DFT results

Y2Pt2Pd4B (I4/mmm), Ti_{Y} center, 25% Ti by HISS -> density of states within about 0.4 eV of the Fermi energy 0.249 states/eV per atom, spin polarization near the Fermi level 5.36 %, net magnetic moment of the simulation cell (spin only) 2.082 μ_B, highest spin magnetic moment among all atomic sites 1.516 μ_B
cubic perovskite barium metastannate by SevenNet-l3i5 (machine-learned potential) -> mean atomic volume 14.7 A^3/atom; vs expt.: volume 13.87 Å³/atom (diffraction)
CmCl3 (P63/m), (0001) surface, 6.2 Å film by HSE -> highest spin magnetic moment among all atomic sites 6.781 μ_B
Ba2CaTeO6 (Fm-3m), (110) surface, 5.9 Å film by MS0 -> calculated minimum direct band gap 2.683 eV
rock-salt thorium(IV) carbide(001) surface, 7.9 Å film by PET-OMat-S (machine-learned potential) -> specific surface energy 0.81 J m⁻²
CuZnGaSe3(010) surface (Cm), 5.9 Å film by DFT-LDA (remark: doubtful: it includes the strain energy of another functional's geometry) -> specific surface energy 0.59 J m⁻²
Mg2Pt4AlSi3 (P-4m2), V_{Al}^× center, 40-atom cell by GGA-PBEsol -> density of states within about 0.4 eV of the Fermi energy 0.397 states/eV per atom
Ca3BSbO3 (P6_3/mmc), Al_{B} center, 1 in 6 by HSE -> substitution energy E_sub 1.10 eV
Zr3Co2Ga4 (P-6), Co_{Ga}^× center (9-fold site), 27-atom cell, from the pure elements by GGA-PBEsol -> formation energy E_f 0.77 eV
TaIrNiZn (I-4m2) by GGA-PBEsol -> lowest optical phonon frequency at Γ (imaginary shown as negative) 140.5 cm⁻¹
A15 Mo3Pt, Ni_{Mo} center, 1 in 24 by HSE -> substitution energy E_sub 0.25 eV
FrRhF6 (R-3) by GGA-PBEsol -> elastic stiffness constant C13 3.50 GPa, elastic stiffness constant C33 27.00 GPa, elastic stiffness constant C44 2.29 GPa, highest spin magnetic moment among all atomic sites 1.031 μ_B, Poisson's ratio from the Hill-averaged bulk and shear moduli 0.281, aggregate compressional wave velocity VP 1.750 km s⁻¹
VMoC (Pca2_1), B_{C} center, 1 in 8 by HSE -> density of states within about 0.4 eV of the Fermi energy 0.396 states/eV per atom
MoAs2 (molybdenum diarsenide) (Cmc2_1), (110) slab, 9.3 Å film by r2SCAN+SOC (remark: doubtful: it includes the strain energy of another functional's geometry) -> specific surface energy 1.56 J m⁻²
ZrCuAl (P-6m2) by r2SCAN+SOC -> formation energy -0.43 eV/atom
HfNb2Sb(001) surface (Cmcm), 3.6 Å film by GGA-PBEsol -> density of states within about 0.2 eV of the Fermi energy 1.235 states/eV per atom
GaVO4 (C2/m) by HSE -> mean atomic volume 11.3 A^3/atom
Hf2ZrTiSe8 (C2/m), ultrathin sheet, 3 layers by rVV10 -> EA 5.43 eV
Y4CoPd(001) surface (C2/c), 5.1 Å film by r2SCAN+rVV10 -> density of states within about 0.2 eV of the Fermi energy 0.786 states/eV per atom
hcp cobalt metal by r²SCAN -> highest spin magnetic moment among all atomic sites 1.795 μ_B; vs expt.: ordered moment 1.71 μB (powder, for Co)
LuSi2NbO8 (I-4), neutral Lu vacancy, 60-atom cell, from the pure elements by DFT-LDA (remark: doubtful: it includes the strain energy of another functional's geometry) -> formation energy E_f 15.67 eV
In3Se4(010) surface (C2/m), 9.9 Å film by DFT-LDA (remark: doubtful: a missing or small moment may come from starting with too little spin, or none) -> density of states within about 0.2 eV of the Fermi energy 0.120 states/eV per atom
BaLaTe2(11-20) surface (R-3m), 11.6 Å film by GGA-PBEsol -> work function φ 2.54 eV
Zr5Ti3N8 (Cmm2), V_{Ti}^× center (site 1 of 2), 32-atom cell by HSE -> density of states within about 0.4 eV of the Fermi energy 0.265 states/eV per atom
UNi2In (Fm-3m), Zr substituting for U, 1 in 8 by HSE (remark: doubtful: the cells may differ in a second way, such as a distortion that only some of them made, so their differences needn't come from the stated change) -> density of states within about 0.4 eV of the Fermi energy 0.667 states/eV per atom
PtAuAg2(11-20) surface (P-6m2), 5.6 Å film by r²SCAN -> work function φ 4.54 eV
W5S7Se3, Sb_{S} center (site 3 of 7) in a sheet, 1 in 14 by r²SCAN -> ionization potential 5.53 eV
orthorhombic YVO3, H_{O} center (4-fold site), 1 in 24 by r²SCAN -> cell parameter a 5.646 Å, b-axis lattice constant 7.536 Å, c-axis lattice parameter 5.265 Å, avg. dopant–NN distance (4 neighbors) 2.152 Å, ΔV_atom/V_atom -0.192 %
Hf4BN3 (Pm-3m), neutral B vacancy, 32-atom cell by SG4 -> density of states within about 0.4 eV of the Fermi energy 0.278 states/eV per atom
Sr2Ni2As2N (C2/m), Sn_{As} center, 1 in 8 by GGA-PBEsol -> substitution energy E_sub 0.68 eV
Cs5AuAs2 (R-3m), (11-20) surface, 12.3 Å film by GGA-PBEsol -> ionization potential 1.91 eV
CaZnPtGe2 (I-4m2) by GGA-PBEsol -> lowest optical phonon frequency at Γ (imaginary shown as negative) 24.17 cm⁻¹